crystal; symmetry; system; functional; remark; result; lab value
hexagonal Mn3Ir; P6_3/mmc, #194; (10-10) surface plane, d_slab = 4.5 Å; DFT-PBE; doubtful; electronic density of states near the Fermi level (within about 0.2 eV) 1.498 states/eV per atom; -
rhombohedral NaLiTaNbO6; R3, #146; substitutional potassium on the sodium site (K_Na), on 1 of 4 sublattice sites; SevenNet-0+D3(BJ) (machine-learned potential); -; energy of substitution 0.49 eV; -
tetragonal hafnium(IV) oxide; -; (100) surface plane, d_slab = 7.2 Å; HSE06@PBE; -; electron affinity χ 1.57 eV; HfO2 (phase not stated): electron affinity = 2.7 eV
orthorhombic titanium monosilicide; Cmmm, #65; -; DFT-PBE; doubtful: it includes the strain energy of another functional's geometry; enthalpy of formation -0.52 eV/atom; TiSi (Pnma): formation enthalpy = -39.2 kcal/mol (298 K)
hexagonal LuAuGe; P6_3mc, #186; (11-20) surface plane, d_slab = 6.7 Å; DFT-r2SCAN; doubtful: it includes the strain energy of another functional's geometry; γ_surf 1.43 J m-2; -
trigonal YPtIn; P31m, #157; neutral platinum vacancy (V_Pt) (next to 6 In and 3 Y), 27-site supercell, all Δμ = 0 relative to the elemental phases; DFT-PBEsol; -; energy of formation 1.80 eV; -
orthorhombic Ti2VMoN2; Imm2, #44; (100) surface plane, d_slab = 6.0 Å; DFT-PBEsol; -; electronic density of states near the Fermi level (within about 0.2 eV) 0.997 states/eV per atom; -
tetragonal NbVO4; I4_1md, #109; neutral oxygen vacancy (Vac_O) (next to 1 Nb and 2 V), 36-site supercell, all Δμ = 0 relative to the elemental phases; DFT-r2SCAN; doubtful: it includes the strain energy of another functional's geometry; energy of formation 6.08 eV; -
Cd2Al5; I4/mmm; (100) surface, 7.4 Å film; PW91; -; work function Φ 3.77 eV; -
rhombohedral ordered KCl0.6Br0.4; R-3m, #166; -; DFT-PBEsol; -; "unit cell dimension a 4.482 Å; cell parameter along the c axis 55.02 Å; calculated density 2.402 g/cm³; average nearest-neighbor distance 3.152 Å; shortest interatomic distance d_min 3.131 Å"; -
monoclinic Sc2BiSbSe4Te2; Cm, #8; two-dimensional crystal, 1-layer slab; PBE+D3(BJ); doubtful; electron affinity χ 3.20 eV; -
MgAg2; C2/m; (110) surface, 8.9 Å film; DFT-PBE; -; work function Φ 3.80 eV; -
orthorhombic K2AgAs; Cmcm, #63; -; DFT-PBEsol; doubtful; static dielectric constant κ 12.2; -
trigonal Hf4TaS6Te4; P-3m1, #164; substitutional iodine on the tellurium site (I_Te) (site 2 of 2), on 1 of 16 sublattice sites; r2SCAN+rVV10; doubtful: it includes the strain energy of another functional's geometry; energy of substitution -0.21 eV; -
orthorhombic CdHgZnTe3; Imm2, #44; -; DFT (LDA); doubtful: it includes the strain energy of another functional's geometry; enthalpy of formation -0.29 eV/atom; -
alpha-Ta2C; P-3m1; (10-10) surface, 5.4 Å film; DFT-PBEsol; -; electronic density of states near the Fermi level (within about 0.2 eV) 0.928 states/eV per atom; -
tetragonal ordered Cd0.5Zn0.5Te; P-4m2, #115; neutral cadmium vacancy (V_Cd), cell size N_atoms = 32; DFT-PBEsol; -; "average outward displacement of the defect's nearest neighbors -0.287 Å; largest displacement of a host atom 0.297 Å"; -
GeBi2Te4; R3m; -; rev-vdW-DF2; -; hole effective mass (harmonic mean over directions) 0.287 m₀; -
tetragonal ordered FeSe0.5Te0.5; P4mm, #99; two-dimensional crystal, number of layers: 2; rev-vdW-DF2; -; "average nearest-neighbor distance 2.432 Å; distance between the outermost atomic planes 9.651 Å; mean layer spacing 6.197 Å"; -
monoclinic Ge2Si4C; Cm, #8; substitutional magnesium on the silicon site (Mg_Si) (site 1 of 8), on 1 of 16 sublattice sites; DFT-PBE; -; electronic density of states near the Fermi level (within about 0.4 eV) 0.118 states/eV per atom; -
monoclinic WMo2Se6; Cm, #8; two-dimensional crystal, number of layers: 2; PBE+D3(BJ); -; cleavage energy 0.57 J m-2; -
W2MoSi6; Fmmm; -; DFT-r2SCAN; -; electronic density of states near the Fermi level (within about 0.2 eV) 0.067 states/eV per atom; -
MnFe2Si; Fm-3m; -; DFT (LDA); -; volume per atom 10.3 A^3/atom; volume = 10.92 Å³/atom (diffraction)
monoclinic ordered MoS1.5Se0.5; C2/m, #12; two-dimensional crystal, number of layers: 2; PET-OMat-S+D3(BJ) (machine-learned potential); -; cleavage energy 0.52 J m-2; -
rhombohedral ordered In1.5Ga0.5O3; R3, #146; -; DFT-PBEsol; -; enthalpy of formation -1.72 eV/atom; -
GeCrTe3; -; two-dimensional crystal; DFT-PBE; -; electron affinity χ 4.60 eV; -
monoclinic Mg2Hg3STe4; Cm, #8; -; HSE03; -; "computed widest gap in the density of states around EF 0.771 eV; computed HOMO-LUMO gap 0.771 eV"; -
trigonal ordered Mg0.5Zn0.5Se; P3m1, #156; neutral zinc vacancy (V_Zn) (site 1 of 3), 36-site supercell, all Δμ = 0 relative to the elemental phases; PBEsol+D3(BJ); doubtful: it includes the strain energy of another functional's geometry; energy of formation 3.80 eV; -
trigonal TiMoS2Se2; P3m1, #156; -; r2SCAN+rVV10; -; "unit cell dimension a 3.319 Å; cell parameter along the c axis 12.59 Å"; -
orthorhombic Sr2AlGaGe2; Pmm2, #25; -; TPSS; -; computed band gap 0.00 eV; -
hexagonal NbWS2Se2; P-6m2, #187; substitutional antimony on the tungsten site (Sb_W), dopant: Sb, 11.1%; GFN1-xTB (tight binding); -; electronic density of states near the Fermi level (within about 0.4 eV) 0.568 states/eV per atom; -
tetragonal tungstia; P-42_1m, #113; neutral tungsten vacancy (V_W), 32-atom supercell, O-rich conditions; DFT (LDA); -; energy of formation 3.44 eV; -